Calculated properties

In the lab, Sc (P63/mmc) shows a shear modulus of 29.7 GPa (α), a Young's modulus of 74.4 GPa (α, 300 K), a Poisson's ratio of 0.279 (α), a C11 of 99.3 GPa (295 K, measured values compiled by Hearmon), a C12 of 39.7 GPa (hexagonal, single crystal, 298 K) and a C13 of 29.4 GPa (α, close-packed hexagonal, single crystal, 300 K). We ran rVV10 on hcp scandium (space group No. 194) and found that its aggregate shear modulus is 32.8 GPa, its effective isotropic Young modulus Y is 82.6 GPa, its Poisson's ratio (polycrystalline average) is 0.258, its C11 is 104 GPa, its C12 is 39.9 GPa and its C13 is 30.0 GPa.